DFT results

Cd₄Al₆O₁₂Te [I-43m] | PBEsol+D3(BJ) | theoretical widest band gap in the vicinity of the Fermi level: 2.567 eV | theoretical energy gap between occupied and unoccupied states: 2.567 eV
SrAg₆Sn₂ [P4/mmm], Pd-for-Ag substitution (Pd_{Ag}) (14-fold site), 1-in-24 replacement | HSE06 (remark: doubtful: it includes the strain energy of another functional's geometry) | substitution energy: -0.58 eV
InSiTe3 [P-31m], sheet, 2 layers | GAM | hole eff. mass (directional harmonic avg.): 0.335 mₑ
BaRh₄Sn₆ [I-42m] | PBEsol | bulk modulus B: 111 GPa
ordered Hf₀.₅Zr₀.₅Sn₃S₈ [Cm] | rev-vdW-DF2 | formation energy referenced to the P3m1 phases of ZrSn₃S₈ and HfSn₃S₈: 0.050 meV/atom
(010)-oriented Au₃In₅Sb surface [Imm2], 7.0 Å thin film | r²SCAN | surface energy per unit area: 0.61 J m⁻²
HfSSe [P1], As-for-Se substitution (As_{Se}) (site 1 of 5), 1-in-10 replacement | HISS | theoretical widest band gap in the vicinity of the Fermi level: 0.825 eV | theoretical energy gap between occupied and unoccupied states: 0.000 eV | maximum site-projected spin moment: 0.371 μB
(100)-oriented Eu₂CN₂Cl₂ surface [C2/m], 14.2 Å thin film | PBEsol | maximum site-projected spin moment: 6.759 μB
(100)-oriented CaCo₂As₂ surface [P4/nmm], 6.1 Å thin film | PBEsol | average distance from each atom to its closest neighbor: 2.409 Å | slab thickness between the outermost nuclei: 4.548 Å | shortest interatomic distance d_min: 2.227 Å
ordered In₀.₆Ga₀.₄As₀.₄Sb₀.₆ [R3m] | HSE06 | theoretical energy gap: 0.00 eV
ordered MoAs₀.₇₅P₀.₂₅ [Pm], neutral P monovacancy (V_{P}), 32-atom supercell, referenced to the pure elements | r²SCAN | formation energy E_f: 3.57 eV
(001)-oriented HfTaGe surface [P4/nmm], 14.8 Å thin film | optB88-vdW | electronic density of states near the Fermi level (within about 0.2 eV): 1.061 states/eV per atom
neodymium phosphide (NdP) [Fm-3m], (001) surface plane, 8.7 Å thin film | PBEsol | maximum site-projected spin moment: 3.069 μB
yttrium tantalate (YTaO₄) [I4₁md] | HSE06 | formation enthalpy: -3.35 eV per atom [measured: YTaO4 (M' monoclinic, P2/c): formation enthalpy -2067 kJ/mol (powder, 298 K, oxide melt solution calorimetry with literature oxide enthalpies)]
TiV3Pd8 [C2/m] | SevenNet-0 (machine-learned potential) | bulk modulus B: 168 GPa
(10-10)-oriented TiCoGe surface [P6₃mc], 3.4 Å thin film | LDA | electronic density of states near the Fermi level (within about 0.2 eV): 1.528 states/eV per atom | electron spin polarization in an energy window around EF: -18.01 % | maximum site-projected spin moment: 1.030 μB